Simulation summary

MgO2 in Immm; r²SCAN; ρ: 3.287 g/cm^3; average nearest-neighbor distance: 1.694 Å; lattice constant a: 3.485 Å; unit-cell parameter b: 3.865 Å; unit-cell parameter c: 4.224 Å; ⟨d_NN⟩ (Mg site, 8-fold coordination): 2.174 Å [experiment: MgO2 (Pa-3): density 3.3 g/cm³]
brownmillerite Sr2In2O5 in Ima2, -1.2% biaxial strain in the (100) plane; r²SCAN; strain energy: 2.331 meV per atom; average in-plane stress (σ_xx + σ_yy)/2 (tensile > 0): -2.009 GPa
InGeI2Br in Cm; HSE; volume: 38.1 A^3/atom
Rb2AcLaSe4 in P2/m; GGA-PBEsol; lowest q = 0 optical phonon frequency ν_opt (minus sign if imaginary): 48.45 cm-1; direction-averaged optical dielectric constant: 5.187; directionally averaged long-wavelength refractive index: 2.277
BaAs2B2O7 in R32; r2SCAN+D3(BJ)-ATM; calculated energy band gap: 4.32 eV
Ta2W2MoN5 in P3m1, +0.8% uniaxial strain along [0001]; r²SCAN; volume: 10.4 A^3/atom
CdCN2 in I-42d; GGA-PBEsol; elastic stiffness c33: 151.2 GPa; elastic stiffness c44: 13.63 GPa; VRH Poisson's ratio: 0.392; longitudinal wave velocity of the polycrystalline aggregate: 4.198 km/s; speed of sound (shear waves, polycrystal): 1.768 km/s; θ_D from elastic constants: 233.2 K
TiZnIn2 in P4/mmm, on the lattice of ScZnIn2; PET-OMAD-S (machine-learned potential); lowest q = 0 optical phonon frequency ν_opt (minus sign if imaginary): 80.56 cm-1
Ta2GaB in P63/mmc; PET-OMat-S (machine-learned potential); formation energy per atom: -0.46 eV per atom
Ti2Nb2C3 in I4/mmm; HSE (remark: doubtful: it includes the strain energy of another functional's geometry); formation energy per atom: -0.78 eV per atom
scheelite-type CaMoO4 in I41/a; HSE; calculated energy band gap: 4.88 eV [experiment: band gap 3.79 eV (tetragonal scheelite, powder, UV-vis diffuse reflectance)]
Cd2GeTe4 in I-4; HSEsol; elastic stiffness c13: 21.59 GPa; elastic stiffness c33: 39.49 GPa; elastic stiffness c44: 20.17 GPa; VRH Poisson's ratio: 0.271; longitudinal wave velocity of the polycrystalline aggregate: 3.006 km/s; speed of sound (shear waves, polycrystal): 1.685 km/s
BaGeP in P-6m2; GGA-PBEsol; incompressibility: 48 GPa
ScGaAl2N4 in Cmmm; PET-OMAD-S (machine-learned potential); formation energy per atom: -1.17 eV per atom
Pt3Cu in I4/mmm; r²SCAN (remark: doubtful); Fermi-surface average of v_F: 2.700 10⁵ m/s
MgGeP2O8 in C2/m; GGA-PBEsol; volume: 10.5 A^3/atom